First-principles data

dolomite-type BaB2TiO6 (R-3) by PBE => mean electronic dielectric constant ε_∞ 4.094, polarization-averaged long-wavelength refractive index 2.023, birefringence (n_e − n_o) -0.276
SiGe2N4 (Imma) by PBEsol => mean electronic dielectric constant ε_∞ 6.270, polarization-averaged long-wavelength refractive index 2.504
Mg2CdCl6 (P-31m) by PBE+D3(BJ) => mean electronic dielectric constant ε_∞ 3.104, polarization-averaged long-wavelength refractive index 1.762, birefringence (n_e − n_o) -0.118
sodium lithium selenide Na3Li5Se4 (P-43m) by PBE => mean electronic dielectric constant ε_∞ 4.142, polarization-averaged long-wavelength refractive index 2.035, birefringence (n_e − n_o) 0.000
geikielite (magnesium metatitanate) (R-3) by LDA => mean electronic dielectric constant ε_∞ 4.764, polarization-averaged long-wavelength refractive index 2.183, birefringence (n_e − n_o) -0.301; vs observed: refractive index = 2.19 (geikielite (hexagonal), mean index)
magnesium cadmium zinc oxide Mg2CdZnO4 (Pm) by PBEsol => mean electronic dielectric constant ε_∞ 4.062, polarization-averaged long-wavelength refractive index 2.015
N-phase sodium niobium oxide by r2SCAN => mean electronic dielectric constant ε_∞ 4.773, polarization-averaged long-wavelength refractive index 2.185, birefringence (n_e − n_o) -0.080
magnesium zinc aluminum oxide MgZnAl4O8 (F-43m) by PBEsol => mean electronic dielectric constant ε_∞ 3.272
Cd2SeS (P-4m2) by PBEsol (remark: doubtful) => mean electronic dielectric constant ε_∞ 7.816, polarization-averaged long-wavelength refractive index 2.796; vs observed: Cd2SeS (alloy, P63mc): refractive index = 2.35 (film, transmission)
magnesium zinc selenide Mg3ZnSe4 (Cmmm) by PBEsol (remark: doubtful) => mean electronic dielectric constant ε_∞ 8.113
InAl2PAs2 (I-4m2) by PBEsol (remark: doubtful) => mean electronic dielectric constant ε_∞ 10.46, polarization-averaged long-wavelength refractive index 3.235
natisite-type Li2TiGeO5 by PBEsol => mean electronic dielectric constant ε_∞ 3.775